## K<sub>3</sub>AuO (No. 221), -1.5% (001) biaxial strain
r2SCAN results
volume: 27.9 Å³/atom
measured: unstrained K3AuO (Pm-3m): volume 28.78 Å³/atom (diffraction)

## KNO<sub>3</sub>-III, at 8 gigapascals
PBEsol results
relative volume change: -24.08 %